Calculated properties

When L10 FePt [P4/mmm, no. 123] (-0.5% biaxial strain in the (001) plane) is calculated with LDA, the magnetization M is 1.5 Bohr magnetons per atom. When unstrained FePt (P4/mmm) is measured, the net moment is 1.7 μB/atom.
We ran PBE+U on Eu₂MgSi₂O₇ [P4̄2₁m, no. 113] and found that its magnetization M is 1.2 Bohr magnetons per atom. When Eu2MgSi2O7 (P-421m) is measured, the saturation moment per atom is 1.1 μB (powder, M(H) up to 9 T at 1.8 K).
We ran PBEsol on CoAg₃ [Pmm2, no. 25] (+3% uniaxial strain along [100]) and found that its magnetization M is 0.4 Bohr magnetons per atom.
When Sr₃ZrTiRuO₉ [P3m1, no. 156] (-2.4% uniaxial strain along [0001]) is calculated with HSE06, the magnetization M is 0.1 Bohr magnetons per atom.
When Sr₄MoMn₃O₁₂ [P4/mmm, no. 123] is calculated with r2SCAN, the magnetization M is 0.6 Bohr magnetons per atom.
When MnFeNi₆ [P4/mmm, no. 123] (+2% biaxial strain in the (001) plane) is calculated with PBE, the magnetization M is 1.2 Bohr magnetons per atom.
We ran PBEsol on MnFe2 [Fmmm] (-3% biaxial strain in the (001) plane) and found that its magnetization M is 1.6 Bohr magnetons per atom.
When Bi₂AlFeO₆ [Cm, no. 8] (on the lattice of Bi2RuFeO6) is calculated with revTPSS, the magnetization M is 0.5 Bohr magnetons per atom.
When Fe2CoPt2 [I4mm] is calculated with PBE, the magnetization M is 1.6 Bohr magnetons per atom.
We ran PW91 on PbFe2HfO6 [R3] and found that its magnetization M is 0.0 Bohr magnetons per atom.
When Mn3Fe3Pb2 [P-6m2] (on the lattice of Mn3Fe3Sn2) is calculated with r2SCAN, the magnetization M is 1.9 Bohr magnetons per atom.
We ran PBEsol on Fe [I4/mmm, no. 139] (-3.6% biaxial strain in the (110) plane, other dimensions held) and found that its magnetization M is 0.0 Bohr magnetons per atom. In experiments on Fe (bct, I4/mmm), the saturation moment per atom is 2.2 μB (40 K, 0.8 nm film on MgO(001), Au capped, polarised neutron reflection).
When MnAlO3 [P-1] (+2.4% biaxial strain in the (001) plane, other dimensions held) is calculated with PBE, the magnetization M is 0.0 Bohr magnetons per atom.
We ran PBE on ZnMnSe₂ [R3m, no. 160] and found that its magnetization M is 1.2 Bohr magnetons per atom.
We ran PBEsol on FeAl [Pm-3m] (+2% biaxial strain in the (001) plane, other dimensions held) and found that its magnetization M is 0.4 Bohr magnetons per atom.
We ran r2SCAN on Mn₂SeSO₈ [Amm2, no. 38] and found that its magnetization M is 0.8 Bohr magnetons per atom.
We ran r2SCAN on NbCo₂ [P6₃/mmc, no. 194] and found that its magnetization M is 1.0 Bohr magnetons per atom.
We ran LDA on BaCoSO [Cmcm, no. 63] and found that its magnetization M is 0.7 Bohr magnetons per atom.
We ran PBEsol on MnCoPt3Ni3 [P4mm] and found that its magnetization M is 1.0 Bohr magnetons per atom.
We ran r2SCAN on TaReS4 [P-6m2] and found that its magnetization M is 0.0 Bohr magnetons per atom.
When Cu2CrF5 [C2/c] is calculated with PBE+U, the magnetization M is 0.4 Bohr magnetons per atom.
When Co3RuGeSi3 [R3] is calculated with PBE, the magnetization M is 0.1 Bohr magnetons per atom.
We ran LDA on CaFe2ZrO6 [R3] and found that its magnetization M is 0.0 Bohr magnetons per atom.
When murdochite-type Ni₆MnO₈ [Fm3̄m, no. 225] is calculated with LDA (remark: not the ground state), the magnetization M is 0.0 Bohr magnetons per atom.
We ran PBE on HfTaFe₄ [P6₃mc, no. 186] (remark: doubtful) and found that its magnetization M is 0.9 Bohr magnetons per atom.
We ran PBE on FePtPdNi [Cmmm, no. 65] (+1.5% biaxial strain in the (001) plane) and found that its magnetization M is 1.1 Bohr magnetons per atom.
When FeCoPdNi [Pmmm, no. 47] (-3% uniaxial strain along [100], other dimensions held) is calculated with PBEsol, the magnetization M is 1.3 Bohr magnetons per atom. When unstrained Fe0.25Co0.25Ni0.25Pd0.25 (alloy, Fm-3m) is measured, the saturation moment per atom is 1.458 μB (50 K, isothermal magnetization curve).
When FeCoB₂ [I4̄m2, no. 119] is calculated with WC, the magnetization M is 0.4 Bohr magnetons per atom.
We ran PW91 on MnCoPd₃Ni₃ [P4̄m2, no. 115] (-1.5% biaxial strain in the (100) plane) and found that its magnetization M is 1.0 Bohr magnetons per atom.
We ran PBE on TaCrN₂ [P6̄m2, no. 187] (remark: not the ground state) and found that its magnetization M is 0.2 Bohr magnetons per atom.
When Na₂NiAlF₇ weberite (+1.2% shear strain between [100] and [001]) is calculated with HSE06, the magnetization M is 0.2 Bohr magnetons per atom. As measured, unstrained Na2NiAlF7 (Imma) has a saturation moment per atom of 0.0136 μB (spontaneous moment, extrapolated to 0 K, magnetisation).
We ran r2SCAN+rVV10 on Co₄FePt₃ [I4/mmm, no. 139] (+1% biaxial strain in the (001) plane) and found that its magnetization M is 1.5 Bohr magnetons per atom.